DFT results

NiHg2Ag2F18 (space group P-3, No. 147) by r2SCAN+rVV10 → volume 13 Å³ per atom
beta-MnSe by HSE06 → volume 26 Å³ per atom [experimental value: volume 24.64 Å³/atom (diffraction)]
Rh2CuO4 (space group I41/amd, No. 141) by r2SCAN+U → volume 11 Å³ per atom [experimental value: volume 10.76 Å³/atom (295 K, diffraction)]
MnVB8 (space group P21212, No. 18) by r²SCAN → volume 7 Å³ per atom